Simulation summary

At the MACE-MPA-0+D3(BJ) (machine-learned potential) level, Sc2Se3 (R-3m) shows a C44 of 12.03 GPa and a Hill-averaged Poisson ratio of 0.213.
At the EAM (force field) level, Ni3Ag2Cu (P3m1) shows a C44 of 28.71 GPa, a Hill-averaged Poisson ratio of 0.372, a longitudinal sound speed in the polycrystalline material of 4.165 km/s, an aggregate shear-wave velocity V_S of 1.878 km/s and a Debye temperature from elastic wave velocities of 264.0 K.
At the PET-OMAD-S (machine-learned potential) level, HgZnAsBr (R3m) shows a C44 of 7.82 GPa.
According to SevenNet-l3i5+D3(BJ) (machine-learned potential), greenockite (CdS) has a C44 of 10.77 GPa, a Hill-averaged Poisson ratio of 0.399, a longitudinal sound speed in the polycrystalline material of 3.981 km/s, an aggregate shear-wave velocity V_S of 1.633 km/s and a Debye temperature from elastic wave velocities of 187.5 K. In experiments on it, the C44 is 14.7 GPa (hexagonal, single crystal, 293 K, ultrasonic), the Poisson's ratio is 0.38, the longitudinal speed of sound is 4.5 km/s (single crystal, 300 K, piezoelectrically active mode), the transverse speed of sound is 1.8 km/s (300 K) and the Debye temperature is 215 K (wurtzite, calorimetric, low-temperature limit).
According to MACE-MPA-0 (machine-learned potential), ScInAl2O6 (R3) has a C44 of 84.19 GPa, a Hill-averaged Poisson ratio of 0.293, a longitudinal sound speed in the polycrystalline material of 8.006 km/s, an aggregate shear-wave velocity V_S of 4.333 km/s and a Debye temperature from elastic wave velocities of 655.5 K.
At the MACE-MPA-0 (machine-learned potential) level, AgYOTe (P3m1) (remark: doubtful: it relaxed to a cell whose proportions differ from the given one's by over 8%) shows a C44 of 8.35 GPa, a Hill-averaged Poisson ratio of 0.415, a longitudinal sound speed in the polycrystalline material of 3.403 km/s, an aggregate shear-wave velocity V_S of 1.299 km/s and a Debye temperature from elastic wave velocities of 153.2 K.
According to PET-OMAD-S (machine-learned potential), Ta4B3 (R3m) has a C44 of 45.52 GPa, a Hill-averaged Poisson ratio of 0.352, a longitudinal sound speed in the polycrystalline material of 4.802 km/s, an aggregate shear-wave velocity V_S of 2.293 km/s and a Debye temperature from elastic wave velocities of 325.9 K.
At the PET-OMat-S (machine-learned potential) level, AlInPSb (P3m1) shows a C44 of 22.18 GPa, a Hill-averaged Poisson ratio of 0.276, a Vickers hardness (empirical model) of 4.125 GPa, a longitudinal sound speed in the polycrystalline material of 4.516 km/s, an aggregate shear-wave velocity V_S of 2.511 km/s and a Debye temperature from elastic wave velocities of 273.5 K.
According to PET-OMat-S (machine-learned potential), Ca6N2PSb (P4/mmm) has a C44 of 47.93 GPa.
At the PET-OMat-S (machine-learned potential) level, CoCdSe2 (R3m) shows a C44 of 15.45 GPa, a Hill-averaged Poisson ratio of 0.347, a longitudinal sound speed in the polycrystalline material of 3.668 km/s, an aggregate shear-wave velocity V_S of 1.773 km/s and a Debye temperature from elastic wave velocities of 202.1 K.
According to r²SCAN, VN (P63mc) (on the lattice of AlN) has a C44 of 46.46 GPa.
At the PET-OMAD-S (machine-learned potential) level, ZnAgLa2Sb4 (P-4m2) shows a C44 of 26.44 GPa, a Hill-averaged Poisson ratio of 0.315, a longitudinal sound speed in the polycrystalline material of 3.571 km/s, an aggregate shear-wave velocity V_S of 1.858 km/s and a Debye temperature from elastic wave velocities of 211.1 K.
According to MACE-MPA-0 (machine-learned potential), BaAu4P2 (R-3m) has a C44 of 9.92 GPa.
At the PET-OMat-S (machine-learned potential) level, AlZrN2 (P-3m1) shows a C44 of 110.3 GPa, a Hill-averaged Poisson ratio of 0.231, a longitudinal sound speed in the polycrystalline material of 8.561 km/s, an aggregate shear-wave velocity V_S of 5.067 km/s and a Debye temperature from elastic wave velocities of 758.9 K.
According to PET-MAD-S 1.6 (machine-learned potential), HfTiN2 (P-6m2) has a C44 of 154.0 GPa, a Hill-averaged Poisson ratio of 0.183, a longitudinal sound speed in the polycrystalline material of 6.952 km/s, an aggregate shear-wave velocity V_S of 4.332 km/s and a Debye temperature from elastic wave velocities of 648.6 K.
At the SevenNet-l3i5 (machine-learned potential) level, Bi2Ag3SbSe6 (P-3m1) shows a C44 of 15.59 GPa, a Hill-averaged Poisson ratio of 0.375, a longitudinal sound speed in the polycrystalline material of 3.208 km/s, an aggregate shear-wave velocity V_S of 1.435 km/s and a Debye temperature from elastic wave velocities of 164.9 K.
According to SevenNet-l3i5+D3(BJ) (machine-learned potential), TaAlBa2O6 (P4/mmm) has a C44 of 115.6 GPa, a Hill-averaged Poisson ratio of 0.234, a longitudinal sound speed in the polycrystalline material of 6.308 km/s, an aggregate shear-wave velocity V_S of 3.717 km/s and a Debye temperature from elastic wave velocities of 521.1 K.
According to PET-OMat-S (machine-learned potential), Cs3LiBrICl2 (P4/mmm) has a C44 of 3.90 GPa.
According to LDA, B2 ZnY has a C44 of 49.14 GPa, a Hill-averaged Poisson ratio of 0.311, a longitudinal sound speed in the polycrystalline material of 4.145 km/s, an aggregate shear-wave velocity V_S of 2.170 km/s and a Debye temperature from elastic wave velocities of 263.6 K. Experiment gives it a C44 of 47.3 GPa (single crystal, single-crystal measurement) and a Debye temperature of 306.8 K (single crystal, from elastic constants, single-crystal elastic constants).
At the MACE-MPA-0+D3(BJ) (machine-learned potential) level, ZrAl2CaO6 (P4/mmm) shows a C44 of 140.3 GPa.
According to PET-MAD-S 1.6 (machine-learned potential), TiO2 (P42/mnm) (on the lattice of SnO2) has a C44 of 95.45 GPa, a Hill-averaged Poisson ratio of 0.196, a longitudinal sound speed in the polycrystalline material of 7.950 km/s, an aggregate shear-wave velocity V_S of 4.891 km/s and a Debye temperature from elastic wave velocities of 700.2 K. As measured, unstrained TiO2 (rutile, P42/mnm) has a C44 of 124.4 GPa (single crystal, 298 K, adiabatic), a Poisson's ratio of 0.27, a longitudinal speed of sound of 9.21 km/s, a transverse speed of sound of 5.04 km/s (isotropic polycrystalline average) and a Debye temperature of 760 K.
At the SevenNet-l3i5 (machine-learned potential) level, Zn2Hg2S3Se (P3m1) shows a C44 of 15.09 GPa, a Hill-averaged Poisson ratio of 0.356, a longitudinal sound speed in the polycrystalline material of 3.515 km/s, an aggregate shear-wave velocity V_S of 1.660 km/s and a Debye temperature from elastic wave velocities of 191.9 K.
According to GFN1-xTB (tight binding), BP (P63/mmc) has a C44 of 2.50 GPa and a Hill-averaged Poisson ratio of 0.282. In experiments on BP (F-43m), the Poisson's ratio is 0.19.
According to GGA-PBE, GaIn4Sb5 (I-4m2) has a C44 of 26.24 GPa, a Hill-averaged Poisson ratio of 0.272, a Vickers hardness (empirical model) of 3.083 GPa, a longitudinal sound speed in the polycrystalline material of 3.482 km/s, an aggregate shear-wave velocity V_S of 1.950 km/s and a Debye temperature from elastic wave velocities of 197.2 K.